According to PBE, the (001) facet of TiPtSi (Pnma) (3.7 Å thick film) has a work function of 3.87 eV.
At the LDA level, the (110) surface of NbP (I41md) (4.7 Å film) shows a work function of 4.99 eV.
Experiment gives VSi2 (P6222) a work function of 3.2 eV (298 K). At the RPBE level, the (0001) facet of C40 VSi<sub>2</sub> (10.6 Å thick film) shows a work function of 3.85 eV.
At the PBEsol level, the (110) surface of EuZn3 (Fm-3m) (7.0 Å film) shows a work function of 3.42 eV.
According to vdW-DF-cx, the (110) facet of YInN<sub>2</sub> (P4/mmm) (9.6 Å thick film) has a work function of 3.60 eV.
At the r2SCAN+rVV10 level, the (110) surface of CoRu (P4/mmm) (3.6 Å film) (remark: doubtful) shows a work function of 4.73 eV.
Experiment gives FeSe (P4/nmm) a work function of 5.05 eV (on the (001) face, by laser photoemission, on a cleaved crystal). According to revPBE, a two-dimensional (2D) nanosheet of FeSe (P4/nmm) (number of layers: 1) (remark: doubtful) has a work function of 4.11 eV.
According to PBE, the (10-10) facet of PdCo<sub>2</sub> (P6<sub>3</sub>/mmc) (7.2 Å thick film) has a work function of 4.43 eV.